Calculated properties

| Crystal | Space group | Method | Remark | Result | experimental value |
|---|---|---|---|---|---|
| Fm-3m MgSe(100) on F-43m GaN(110) | - | r2SCAN+rVV10 | - | work of separation 0.578 J/m²; shortest distance across 2.10 Å; interface dipole 0.0637 eV | - |
| Al<sub>2</sub>Zr<sub>2</sub>O<sub>7</sub> on top of 4H-SiC | - | r2SCAN with hybrid band edges | a learned potential made the glass | hole barrier 2.51 eV | - |
| Ge(001) covered by Ni<sub>3</sub>Ge | - | r2SCAN meta-GGA | - | interface energy 0.977 J/m² | - |
| P42/mnm CoGa3(001) on Fm-3m SrS(100) | - | r2SCAN+rVV10 | - | shortest distance across 2.36 Å; interface dipole 1.37 eV | - |
| Fm-3m Li2O(111) on P63mc GaN(0001)B, fit 2 | - | r2SCAN+rVV10 with HSE06 band edges | - | valence offset (film less substrate) -0.392 eV; conduction offset (film less substrate) 3.08 eV | - |
| ZnGaHfN<sub>3</sub> | #9 | GGA-PBEsol | - | calculated band gap 2.46 eV | - |
| Mn<sub>2</sub>Ga<sub>5</sub> | #127 | r2SCAN meta-GGA | the magnetic order is undecided | largest atomic moment 2.87 μB; magnetisation 0.58 T; size of the spin polarisation at Fermi level 27 %; lead of parallel spins over the best other order 1 meV per magnetic atom | ordered moment = 1.777 μB (for Mn, neutron diffraction), saturation moment per atom = 0.3871 μB (magnetisation measurement) |
| ZnO–Mg<sub>x</sub>Zn<sub>1−x</sub>O (x = 0.375) heterointerface, (10−10) orientation, at the in-plane lattice constant of Cd<sub>0.24</sub>Zn<sub>0.76</sub>O | - | HSE06 + spin-orbit coupling | this method failed a lab check: barrier for holes | hole barrier from the first layer into the second 0.278 eV | - |